Formula; Symmetry; Case; Method; Remark; Result; experimental value
IrRhCo8; P2/m; 1 + 1 superlattice; DFT (LDA); -; net magnetization 1.17 μ_B/atom; -
InSb2Se; -; two-dimensional crystal, bilayer, 180° twist, Sb on top of Se; r2SCAN+D3(BJ); -; "lattice constant a 4.055 Å; nearest-neighbor distance averaged over all atoms 2.777 Å; thickness between the outermost atoms 13.96 Å; center-to-center interlayer distance 8.707 Å"; -
LaCmCl6; P-6; -; DFT-PBEsol; -; formation enthalpy -2.37 eV per atom; -
tantalum platinum selenide (TaPtSe4); P-3m1, no. 164; (1,1) superlattice; optB88-vdW; -; formation enthalpy -0.54 eV per atom; -
Pd2AlCu intermetallic; P4/mmm, no. 123; (1,1) superlattice; DFT-PBEsol; -; density of states within about 0.4 eV of the Fermi energy 0.204 states/eV per atom; -
Y10BC; P2_1/m, no. 11; (2,2) superlattice; MACE-MPA-0 (machine-learned potential); -; B0 44 GPa; -
GaTeSiAs; -; two-dimensional crystal, bilayer, 180° twist, Te on top of Si; DFT (LDA); doubtful; E_vac − E_VBM 5.33 eV; -
lithium lutetium palladium silicide (LiLuPdSi); F-43m, no. 216; -; PBEsol+DMFT; -; "highest long-lived on-site d-electron moment in the paramagnetic (PM) phase 0.003 μ_B; highest instantaneous on-site magnetic moment of the d electrons 0.787 μ_B"; -
hafnium zirconium boride (HfZrB); P2/c, no. 13; (2,2) superlattice; MACE-MPA-0 (machine-learned potential); -; formation enthalpy -0.49 eV per atom; -
LaYZn2As2O2; P4mm, no. 99; (1,1) superlattice; r2SCAN+rVV10; -; V/N 17.9 Å^3/atom; -
CaFeRuNi3 intermetallic; P6/mmm, no. 191; (1,1) superlattice; SevenNet-0 (machine-learned potential); -; formation enthalpy 0.04 eV per atom; -
LaScAl4 intermetallic; F-43m, no. 216; (1,1) superlattice; SevenNet-0 (machine-learned potential); -; formation enthalpy -0.49 eV per atom; -
WC-type TaC; -; -; DFT (r2SCAN); -; V/N 11.5 Å^3/atom; TaC (Fm-3m): volume = 11.04 Å³/atom (diffraction)
NiAs-type BaO; P63/mmc; -; DFT (r2SCAN); -; "arithmetic mean of the Voigt and Reuss shear moduli 29.70 GPa; Young's modulus E in the Hill approximation 78.65 GPa; single-crystal elastic constant C11 114.3 GPa; single-crystal elastic constant C12 65.60 GPa; single-crystal elastic constant C13 35.38 GPa; single-crystal elastic constant C33 171.2 GPa"; BaO (rock salt, Fm-3m): shear modulus = 35.37 GPa (298 K, adiabatic, Hill average of single-crystal constants, ultrasonic pulse)
TiCo2Pt intermetallic; P4/mmm, no. 123; -; DFT (LDA); doubtful; formation enthalpy -0.60 eV per atom; -
yttrium lutetium bismuth oxide (YLuBiO2); Cmmm, no. 65; (1,1) superlattice; DFT-PBEsol; doubtful; "spectral reflectance at 589 nm 13.73 %; real refractive index (589 nm) 2.168; imaginary refractive index (589 nm) 0.128"; -